{"compound": "YSc₂InN₄", "space_group": "Pmm2", "system": "(001)-plane biaxial strain: +2%, cell clamped out of plane", "method": "r2SCAN", "average distance from each atom to its closest neighbor [Å]": 2.308, "distance from indium to the closest atom in its first coordination shell [Å]": 2.369, "longest In–X distance (X = first-shell neighbor) [Å]": 2.436}
{"compound": "BaMnSb2", "space_group": "I4/mmm", "method": "PBE", "largest local magnetic moment (spin contribution) [μ_B]": 3.782, "observed": "ordered moment 3.95 μB (for Mn, at 4 K, by neutron diffraction, on a single crystal)"}
{"compound": "Cd₂Hg₂SeSTe₂", "space_group": "Pmm2", "method": "Stillinger-Weber (force field)", "cell volume per atom [Å3/atom]": 29.9}
{"compound": "SnReS₄", "space_group": "Imma", "method": "MACE-MPA-0 (machine-learned potential)", "lowest optical phonon frequency at Γ (imaginary shown as negative) [cm⁻¹]": -167.8}
{"compound": "PbHg₄S₅", "space_group": "Imm2", "method": "PBE", "theoretical band gap [eV]": 0.67}
{"compound": "germanium", "space_group": "I4/mmm", "method": "GFN1-xTB (tight binding)", "cell volume per atom [Å3/atom]": 25.5, "observed": "Ge (Fd-3m): volume 22.63 Å³/atom (diffraction)"}
{"compound": "copper aluminum telluride", "system": "ultrathin sheet, uniaxial strain εyy = +1.5%, y in-plane and ⊥ shortest lattice vector", "method": "PBEsol", "ionization potential (IP) [eV]": 4.51}
{"compound": "pyrochlore cadmium pyrotantalate", "method": "MACE-MPA-0 (machine-learned potential)", "cell volume per atom [Å3/atom]": 13.3, "observed": "volume 12.71 Å³/atom (diffraction)"}